First-principles data

Within PBEsol, Mg3BN3 [P63/m] (at 6 GPa) (remark: without LO-TO splitting) is found to have a maximum zone-center phonon frequency (no LO-TO splitting) of 1043 1/cm. CuGa₂LiSe₄ [I4̄2m] (+1% strain applied along the [100] axis) was studied in r2SCAN (remark: without LO-TO splitting), where its maximum zone-center phonon frequency (no LO-TO splitting) equals 380 1/cm. Within r2SCAN, FePdPt₂ [P4/mmm] (remark: not the ground state; without LO-TO splitting) is found to have a maximum zone-center phonon frequency (no LO-TO splitting) of 260 1/cm. InRb₂SbTe₄ [P2/m] was studied in PET-MAD-S 1.6 (machine-learned potential) (remark: without LO-TO splitting), where its maximum zone-center phonon frequency (no LO-TO splitting) equals 148 1/cm. Cd₂MgSe₃ [Cmc2₁] (-2% (001) biaxial strain) was studied in r2SCAN (remark: without LO-TO splitting), where its maximum zone-center phonon frequency (no LO-TO splitting) equals 291 1/cm. Within PET-OMat-S (machine-learned potential), BaLa₃Zn₂ [P4mm] (remark: without LO-TO splitting) is found to have a maximum zone-center phonon frequency (no LO-TO splitting) of 117 1/cm. B₂CMoTa₂ [Pm] was studied in PBEsol (remark: without LO-TO splitting), where its maximum zone-center phonon frequency (no LO-TO splitting) equals 1122 1/cm. Within PBEsol, CaHMgSb [P4/nmm] (remark: without LO-TO splitting) is found to have a maximum zone-center phonon frequency (no LO-TO splitting) of 788 1/cm. Within PBEsol, KSe₂Sm [R3̄m] (at 0.5 GPa) (remark: without LO-TO splitting) is found to have a maximum zone-center phonon frequency (no LO-TO splitting) of 162 1/cm. Within PBEsol, HfO₆Si₂ [Cm] (in the HfTi₂O₆ lattice) (remark: without LO-TO splitting) is found to have a maximum zone-center phonon frequency (no LO-TO splitting) of 720 1/cm. Al₂LaPt₂Zn [P3̄m1] was studied in HSE06 (remark: without LO-TO splitting), where its maximum zone-center phonon frequency (no LO-TO splitting) equals 315 1/cm. Within r2SCAN, Be2ZnHgS4 [P-42m] (+1% biaxial strain in the (001) plane) (remark: without LO-TO splitting) is found to have a maximum zone-center phonon frequency (no LO-TO splitting) of 527 1/cm. Within r2SCAN, BrLuMoO₄ [P1̄] (remark: without LO-TO splitting) is found to have a maximum zone-center phonon frequency (no LO-TO splitting) of 959 1/cm. 2H-tungsten diselenide [P6₃/mmc] (+1.2% shear deformation between [112̄0] and [11̄00]) was studied in HSE06+D3 (remark: without LO-TO splitting), where its maximum zone-center phonon frequency (no LO-TO splitting) equals 323 1/cm. Experimentally, unstrained WSe2 (P63/mmc) has a highest zone-centre phonon of 310 cm⁻¹ (resonant Raman scattering). Within PET-OMat-S+D3(BJ) (machine-learned potential), MgS₅Se₃Zn₇ [P3m1] (remark: without LO-TO splitting) is found to have a maximum zone-center phonon frequency (no LO-TO splitting) of 395 1/cm. Within MACE-MPA-0 (machine-learned potential), MgScGa6 [P4/mmm] (remark: without LO-TO splitting) is found to have a maximum zone-center phonon frequency (no LO-TO splitting) of 227 1/cm.